First-principles data

* B$_{4}$Mn (Pnnm, no. 58): DFT (r2SCAN) width of the hyperbolic range of photon energy 0.02 eV, chroma C* 1, lightness L* 72, redness a* 1, yellowness b* 0.0, least plasma energy over polarisations 1.48 eV
* InO$_{3}$Pr perovskite: Boltzmann equation in r2SCAN share of the lattice thermal conductivity that is tunnelling between modes at 300 K by the Boltzmann equation in r2SCAN 12.44 %, ratio of the best direction's lattice thermal conductivity to the worst's at 300 K by the Boltzmann equation in r2SCAN 1.10, lattice thermal conductivity in its worst direction at 300 K by the Boltzmann equation in r2SCAN 3.60 W/(m K), mean width of the phonons, as a share of their frequency, at 300 K by the Boltzmann equation in r2SCAN 3.37 %, mean lattice thermal conductivity in r2SCAN at 300 K 3.83 W/(m K)
* Te$_{4}$Zr (P4/mcc, no. 124), temperature: 300: Boltzmann equation in PET-MAD, on a structure that the potential relaxed and DFT didn't (remark: without scattering by electrons; metallic, and in good metals electrons carry most of the heat; the lattice part leaves out scattering by electrons, so may be too high) lattice thermal conductivity along b at 300 K by the Boltzmann equation in a learned potential 3.46 W/(m K), lattice thermal conductivity along c at 300 K by the Boltzmann equation in a learned potential 5.78 W/(m K)
* antiperovskite Ba$_{3}$OSn: Meep, on r2SCAN+rVV10 contrast of the mask's dense lines 95.9 %, mask's difference in best focus between two pitches 16.0 nm
* Dy2ZrS5 (Pnma): TASK (remark: 4f levels left out) theoretical excess of the least direct gap over the band gap in TASK 0.00 eV
* fcc Sn: r2SCAN+rVV10 volume 27 Å³ per atom [experiment: Sn (I41/amd): volume = 27.06 Å³/atom (298 K, diffraction)]
* ordered Mg$_{0.5}$Hg$_{0.5}$Te$_{0.25}$Se$_{0.75}$ (C2, no. 5): HSEsol net magnetic moment 0.0 μB per atom
* Zr3Ag4Zn2 (Cccm): r2SCAN+rVV10 mean linear thermal expansion at 300 K in the full quasi-harmonic approximation by r2SCAN 13.8 10⁻⁶/K, share of the positive part of the expansion at 300 K that modes with a negative Grüneisen parameter cancel, by r2SCAN 0.00 %
* CuFeO$_{3}$ (R$\bar{3}$, no. 148), double counting: fixed, bands: pbesol, kelvin: 600, wavelength: 633: PBEsol+DMFT at 600 K with no U on the anions and a fixed double counting (remark: as a metal, which may be false) paramagnet's gap in DMFT's optics 0.0 eV, reflectance at 633 nm by DMFT 50 %, absorption coefficient at 633 nm by DMFT 53.1 per μm, weight of the conductivity under 0.5 eV by DMFT, as a share of the bands' 94 %, solar absorptance of a metal's flat surface by DMFT 45 %, daylight transmittance of a metal's 10 nm film by DMFT 40 %
* CdCs$_{6}$Hg$_{4}$ (P6$_{3}$mc, no. 186): r2SCAN+rVV10 formation energy -0.2 eV per atom
* SbSc$_{4}$Te$_{3}$ (P$\bar{3}$m1, no. 164), spin-orbit: if heavy: Ziman's formula (on r2SCAN's electron-phonon coupling, with PBEsol's spin-orbit correction) rise of the phonon-limited resistivity with temperature at 300 K in r2SCAN, with any correction for spin-orbit coupling 0.359 % per K
* As$_{2}$BaGa$_{2}$O$_{7}$ (R32, no. 155): G0W0 with spin-orbit coupling theoretical band gap 6.7 eV
* AlGeTe (R$\bar{3}$m, no. 166): r2SCAN with the gap of HSE06, with independent particles film's extinction coefficient k at 365 nm 1.03, film's refractive index n at 365 nm 3.88
* O$_{8}$TlV$_{4}$ (Cm, no. 8): r2SCAN+U density 6.01 g/cm³, energy above competing phases 2 meV/atom
* Bi$_{2}$CuFeO$_{6}$ (R3, no. 146): derived from displacements and Berry phases for the dielectric response (r2SCAN+U) mean frequency of the polar vibrations 126 cm⁻¹
* alumotantite (AlO$_{4}$Ta): the Bethe-Salpeter equation for an X-ray absorption spectrum (on r2SCAN's bands) (remark: at one of O's 2 sites) cross-section at the first peak of the O K edge by the Bethe-Salpeter equation 1.57 Mb